{"compound": "La2Ag3Ni", "space_group": "Pmm2, orthorhombic", "method": "BEEF-vdW", "density of states within about 0.2 eV of the Fermi level [states/eV per atom]": 0.835}
{"compound": "FeSi2", "space_group": "Cmce", "system": "-2% biaxial strain in the (010) plane", "method": "GLLB-SC", "hole mass (harmonic mean over directions) [m_e]": 0.267, "observed": "unstrained FeSi2 (Cmce): hole mass 0.9 m_e (multi-band fit to Udono's measured conductivity)"}